Formula	Symmetry	experiment	Method	Remark	Formation energy [eV/atom]
Zn4SiGeSe8	I-4	-	GGA-PBEsol	-	-0.41
HfZrTiS6	Cm	-	rev-vdW-DF2	doubtful: it includes the strain energy of another functional's geometry	-1.62
TlInCdGeSe4	I222	-	r2SCAN meta-GGA	-	-0.48
GeSbTe3	R3m	-	HSE06 hybrid DFT	doubtful: it includes the strain energy of another functional's geometry	-0.05
ZnCu3S4	P-43m	-	RPA@r²SCAN	doubtful: it includes the strain energy of another functional's geometry	-0.40
Pd2InSb	P2_1/c	-	HSE06 hybrid DFT	doubtful: it includes the strain energy of another functional's geometry	-0.65
LaBiO2Te	P21/m	-	GGA-PBEsol	-	-1.98
MnCr2Co6Ge3	C2/m	-	N12	doubtful: it includes the strain energy of another functional's geometry	-0.24
Na3LiCa4Tl4Sn4	P-43m	-	GGA-PBEsol	-	-0.42
GaGe3C3N	Pm	-	SCAN	doubtful: it includes the strain energy of another functional's geometry	0.17
Sc2Rh6B	Fm-3m	-	r²SCAN+SOC	doubtful: it includes the strain energy of another functional's geometry	-0.82
Hf5TiTe6	P-62m	-	GGA-PBEsol	-	-0.74
corundum-type Mg4Ta2O9	P-3c1	-	SCAN	doubtful: it includes the strain energy of another functional's geometry	-3.16
CaIn3Bi2	C2/c	-	HSE06 hybrid DFT	doubtful: it includes the strain energy of another functional's geometry	-0.25
Ba3Au8Sn3	C2/m	-	PET-OMat-S (machine-learned potential)	-	-0.57
Mg2La3Cd	Amm2	-	BLYP	doubtful: it includes the strain energy of another functional's geometry	-0.11
CdIrAlSn	Cmc2_1	-	vdW-DF-C09	doubtful: it includes the strain energy of another functional's geometry	-0.26
A15 Nb3Al	-	formation enthalpy = -77 kJ/mol (powder, 298 K, Knudsen effusion vapour pressure)	GGA-PBEsol	-	-0.19
In6TeSe2S12	I4/m	-	PET-OMat-S (machine-learned potential)	-	-0.34
Cu7Al3	C2/m	-	PET-OMat-S (machine-learned potential)	-	-0.19
Hf2Ta6Si3Ge	C2	-	GGA-PBEsol	-	-0.59
RuIr3Si2	Pmc2_1	-	GGA-PBEsol	-	-0.51
Rh2Sn	Pnma	-	DFT-LDA	doubtful: it includes the strain energy of another functional's geometry	-0.37
TiTa2Nb2	C2/m	-	r²SCAN+SOC	-	0.02